{"formula": "tetragonal Ag2ZnTiTe4", "sg": "No. 82", "xc": "DFT (PBEsol)", "lowest optical phonon at the zone centre (negative if imaginary) [cm⁻¹]": 29.53}
{"formula": "PdSb2", "sg": "Pnnm", "case": "-1.2% uniaxial strain along [010]", "measured": "unstrained PdSb2 (Pa-3): volume = 22.45 Å³/atom (diffraction)", "xc": "HSE06 hybrid DFT", "volume [Å³/atom]": 23.4}